First-principles data

At the self-consistent phonons (a learned potential corrected by r2SCAN, on DFT's structure as the potential relaxed it when warm) level, B2 YAu (space group Pm-3m) (temperature: 300) shows a lowest static frequency in the superlattice at 300 K by SCPH in a potential corrected to r2SCAN of 28 cm⁻¹, a static frequency of the softest mode that doubles the cell at 300 K by SCPH in a potential corrected to r2SCAN of 28 cm⁻¹, a static frequency of the lowest optical mode at Γ at 300 K by SCPH in a potential corrected to r2SCAN of 99 cm⁻¹, an anharmonicity σ, with zero-point motion, at 300 K by SCPH in a potential corrected to r2SCAN of 0.32, a volume at 300 K by SCPH in a potential corrected to r2SCAN of 23.31 Å³ per atom and a vibrational free energy at 300 K by SCPH in a potential corrected to r2SCAN of -75.7 meV per atom. In experiments on it, the volume is 22.54 Å³/atom (diffraction).
At the self-consistent phonons (a learned potential corrected by r2SCAN+D4, on DFT's structure as the potential relaxed it when warm) level, Bi2S3 (space group R-3m) (temperature: 300) shows a lowest static frequency in the superlattice at 300 K by SCPH in a potential corrected to r2SCAN of 15 cm⁻¹, a static frequency of the softest mode that doubles the cell at 300 K by SCPH in a potential corrected to r2SCAN of 15 cm⁻¹, a static frequency of the lowest optical mode at Γ at 300 K by SCPH in a potential corrected to r2SCAN of 39 cm⁻¹, an anharmonicity σ, with zero-point motion, at 300 K by SCPH in a potential corrected to r2SCAN of 0.27, a volume at 300 K by SCPH in a potential corrected to r2SCAN of 26.77 Å³ per atom and a vibrational free energy at 300 K by SCPH in a potential corrected to r2SCAN of -38.5 meV per atom. Experimentally, Bi2S3 (Pnma) has a volume of 25.36 Å³/atom (diffraction).
At the self-consistent phonons (a learned potential corrected by r2SCAN, on DFT's structure as the potential relaxed it when warm) level, Ti4Co7Si6 (space group Im-3m) (temperature: 300) shows a lowest static frequency in the superlattice at 300 K by SCPH in a potential corrected to r2SCAN of 87 cm⁻¹, a static frequency of the softest mode that doubles the cell at 300 K by SCPH in a potential corrected to r2SCAN of 87 cm⁻¹, a static frequency of the lowest optical mode at Γ at 300 K by SCPH in a potential corrected to r2SCAN of 96 cm⁻¹, an anharmonicity σ, with zero-point motion, at 300 K by SCPH in a potential corrected to r2SCAN of 0.16, a volume at 300 K by SCPH in a potential corrected to r2SCAN of 12.19 Å³ per atom and a vibrational free energy at 300 K by SCPH in a potential corrected to r2SCAN of 21.9 meV per atom.
At the self-consistent phonons (a learned potential corrected by r2SCAN, on DFT's structure as the potential relaxed it when warm) level, Ca$_2$AuIn$_8$ (space group P4/mmm, no. 123) (temperature: 300) shows a lowest static frequency in the superlattice at 300 K by SCPH in a potential corrected to r2SCAN of -4 cm⁻¹, a static frequency of the softest mode that doubles the cell at 300 K by SCPH in a potential corrected to r2SCAN of -4 cm⁻¹, a static frequency of the lowest optical mode at Γ at 300 K by SCPH in a potential corrected to r2SCAN of 38 cm⁻¹, an anharmonicity σ, with zero-point motion, at 300 K by SCPH in a potential corrected to r2SCAN of 0.30, a volume at 300 K by SCPH in a potential corrected to r2SCAN of 25.77 Å³ per atom and a vibrational free energy at 300 K by SCPH in a potential corrected to r2SCAN of -67.7 meV per atom.